First-principles data

Within r²SCAN+D3(BJ), Te2As2S (space group R-3m) (remark: without LO-TO splitting) is found to have a highest-frequency Γ mode without LO–TO splitting of 235 cm^-1. Within DFT-LDA, tetragonal AgLaF₄ (space group P4/mmm) (remark: without LO-TO splitting) is found to have a highest-frequency Γ mode without LO–TO splitting of 386 cm^-1. Within DFT (PBEsol), tetragonal BaCaAsF (space group P4/nmm) (remark: without LO-TO splitting) is found to have a highest-frequency Γ mode without LO–TO splitting of 255 cm^-1. Within DFT-LDA, hexagonal diamond Si (shear strain of +4.5% between the [11̄00] and [0001] directions) (remark: without LO-TO splitting) is found to have a highest-frequency Γ mode without LO–TO splitting of 508 cm^-1. Measurements on unstrained Si (4-layer polytype, P63/mmc) find a highest zone-centre phonon of 516 cm⁻¹ (powder, Raman at room temperature). LiAgGa2S4 (space group I-42m) (-1.2% biaxial strain in the (001) plane) was studied in HISS (remark: without LO-TO splitting), where its highest-frequency Γ mode without LO–TO splitting equals 395 cm^-1. monoclinic ordered PbMgSe₀.₅S₀.₅Te (space group Pm) was studied in PET-MAD-S 1.6 (machine-learned potential) (remark: without LO-TO splitting), where its highest-frequency Γ mode without LO–TO splitting equals 247 cm^-1. Within BEEF-vdW, tetragonal BaCaSbF (space group P4/nmm) (using the BaCaAsF cell parameters) (remark: without LO-TO splitting) is found to have a highest-frequency Γ mode without LO–TO splitting of 248 cm^-1. trigonal TiAs₂O₆Br₂ (space group P3̄) was studied in r²SCAN+D3(BJ) (remark: doubtful: the cells may differ in a second way, such as a distortion that only some of them made, so their differences needn't come from the stated change; without LO-TO splitting), where its highest-frequency Γ mode without LO–TO splitting equals 983 cm^-1. Within r²SCAN+D3(BJ)-ATM, CAsO3 (space group R-3m) (remark: without LO-TO splitting) is found to have a highest-frequency Γ mode without LO–TO splitting of 1527 cm^-1. orthorhombic ordered SrAuAs₀.₇₅P₀.₂₅ (space group Imm2) (-1% (001) biaxial strain) was studied in HSE06 hybrid DFT (remark: without LO-TO splitting), where its highest-frequency Γ mode without LO–TO splitting equals 306 cm^-1. ZrPt2Cu (space group I4/mmm) (on the lattice of TiPt2Cu) was studied in SevenNet-0 (machine-learned potential) (remark: without LO-TO splitting), where its highest-frequency Γ mode without LO–TO splitting equals 220 cm^-1. hcp Al (uniaxial strain ∥ [0001]: -1.6%) was studied in EAM (force field) (remark: without LO-TO splitting), where its highest-frequency Γ mode without LO–TO splitting equals 301 cm^-1. Within r²SCAN+D3(BJ), hexagonal BiSeCl (space group P6₃mc) (remark: without LO-TO splitting) is found to have a highest-frequency Γ mode without LO–TO splitting of 215 cm^-1. MoSi2C3 (space group Imm2) was studied in r2SCAN meta-GGA (remark: without LO-TO splitting), where its highest-frequency Γ mode without LO–TO splitting equals 800 cm^-1. high-temperature tetragonal NbPO₅ (+0.8% (100) biaxial strain) was studied in DFT (PBEsol) (remark: without LO-TO splitting), where its highest-frequency Γ mode without LO–TO splitting equals 1144 cm^-1. orthorhombic ordered GaP₀.₂₅As₀.₂₅Sb₀.₅ (space group Pmm2) (uniaxial strain ∥ [010]: +1.5%) was studied in DFT (PBEsol) (remark: without LO-TO splitting), where its highest-frequency Γ mode without LO–TO splitting equals 316 cm^-1.